DFT results

monoclinic Ga2Si2O7 (space group C2/c, No. 15); TPSS; average electron effective mass 0.39 m0
orthorhombic ScVGe2O7 (space group Cmme, No. 67); PBE+U; cell length a 7.584 Å; cell length b 13.21 Å; c 4.778 Å
monoclinic Sc3InGaN5 (space group Cm, No. 8); GGA-PBE (remark: doubtful: it includes the strain energy of another functional's geometry); ΔEf -1.09 eV per atom
zinc blende ZnS (space group F-43m, No. 216); LDA; computed smallest direct gap 2.134 eV; vs observed: band gap = 3.7 eV (295 K, optical transmission)
orthorhombic YbSi (space group Cmcm, No. 63); r²SCAN; cell length a 4.492 Å; cell length b 10.54 Å; c 3.869 Å; theoretical density 7.294 g/cm³; mean nearest-neighbour (NN) spacing 2.738 Å; shortest bond length from Si to its first coordination sphere 2.425 Å; vs observed: a = 4.19, c = 3.77 Å (on the paper's own axes), density = 8.169 g/cm³ (X-ray)
monoclinic Lu2GaAlO6 (space group Cm, No. 8); WC; computed E_gap 3.13 eV
trigonal Ge2Ga2O5 (space group P-3m1, No. 164); rVV10; ΔEf -1.32 eV per atom
hexagonal Au2AgGa (space group P-6m2, No. 187); r²SCAN; D(E) averaged from about 0.2 eV below to about 0.2 eV above EF 0.208 states/eV per atom; average Fermi velocity 11.52 10⁵ m/s
monoclinic MnGaTe2I (space group P2/m, No. 10); r²SCAN; net magnetization 0.00 μ_B/atom
HfZr3C4 (space group Pm-3m), +1% uniaxial strain along [111]; WC; D(E) averaged from about 0.2 eV below to about 0.2 eV above EF 0.135 states/eV per atom
HgSnSeTe (space group Ima2), on the lattice of CdSnSeTe; GGA-PBE; computed E_gap 0.00 eV
monoclinic Ge2STe (space group Pm, No. 6); GGA-PBE; V/N 26.5 A^3/atom
hexagonal TiPdGe (space group P-62m, No. 189), uniaxial strain ε = -1% along [11-20]; CHGNet 0.3.0 (machine-learned potential); E_strain 0.264 meV/atom; uniaxial stress (tension positive) -0.551 GPa
cubic Cs2NaGaF6 (space group Fm-3m, No. 225); PET-OMAD-S (machine-learned potential); Hill shear modulus 20.22 GPa; VRH Young's modulus 51.83 GPa; C11 58.73 GPa; C12 29.95 GPa; C44 25.40 GPa; Poisson's ratio from the Hill-averaged bulk and shear moduli 0.282
tetragonal TaNbRu2 (space group P4/mmm, No. 123), (001) in-plane biaxial strain of +2.25%, no out-of-plane cell relaxation; GGA-PBEsol (remark: doubtful); E_strain 24.87 meV/atom
cubic FeNi (space group Pm-3m, No. 221); GGA-PBEsol; V/N 11.1 A^3/atom; vs observed: FeNi (P4/mmm): volume = 11.49 Å³/atom (diffraction)